Simulation summary

rock-salt EuSe (Fm-3m) by HSE06 → V/N 30 Å³ per atom; vs measured: volume = 29.66 Å³/atom (diffraction)
Ca12Al14O33 (I-4) by optB88-vdW → V/N 15 Å³ per atom
Rh2VSn (I4/mmm) by r²SCANh → V/N 15 Å³ per atom; vs measured: volume = 15.04 Å³/atom (diffraction)
X2-Y2SiO5 (C2/c) by PBE → V/N 14 Å³ per atom; vs measured: volume = 13.83 Å³/atom (diffraction)
bixbyite-type Tm2S3 by B3LYP → V/N 25 Å³ per atom; vs measured: volume = 24.35 Å³/atom (diffraction)
D024 HfPd3 by rVV10 → V/N 16 Å³ per atom; vs measured: volume = 15.57 Å³/atom (diffraction)
GaBr3 (P2_1/c) by PBE+D3 → V/N 33 Å³ per atom; vs measured: volume = 32.76 Å³/atom (diffraction)
LaAgSb2 (P4/nmm) by revPBE+D3 → V/N 25 Å³ per atom
CrB-type ZrNi by RPBE → V/N 17 Å³ per atom; vs measured: volume = 16.65 Å³/atom (diffraction)
Pb2Nb2O3(SeO3)4 (C2/c) by PBE+D3 → V/N 16 Å³ per atom; vs measured: volume = 15.45 Å³/atom (293 K, diffraction)
HfPtSn (F-43m) by HSEsol → V/N 21 Å³ per atom; vs measured: volume = 20.94 Å³/atom (diffraction)
YGa2 (P6/mmm) by PBE → V/N 21 Å³ per atom; vs measured: volume = 21.10 Å³/atom (diffraction)
MgCr2O4 (Cmcm) by LAK → V/N 10 Å³ per atom; vs measured: MgCr2O4 (Fd-3m): volume = 10.33 Å³/atom (diffraction)
C15 SmRh2 by r²SCAN+D3 → V/N 18 Å³ per atom; vs measured: volume = 17.61 Å³/atom (diffraction)
rock-salt HfN (Fm-3m) by rVV10 → V/N 12 Å³ per atom; vs measured: volume = 11.53 Å³/atom (diffraction)
yellow-phase CsPbI3 by PBE → V/N 48 Å³ per atom; vs measured: volume = 47.46 Å³/atom (295 K, diffraction)